Computed values

1. Mg₂Cu in Fm3̄m: PET-OMat-S (machine-learned potential) atomic volume 20.5 A^3/atom; vs experiment: Mg2Cu (Fddd): volume 18.22 Å³/atom (diffraction)
2. Al5BN5P in Cm: DFT (r2SCAN) atomic volume 10.9 A^3/atom
3. MgHgCdS₃ in P3m1: DFT-LDA atomic volume 23.4 A^3/atom
4. Ca2USb2O10 in C2/m: hybrid DFT (HSE06) atomic volume 14.3 A^3/atom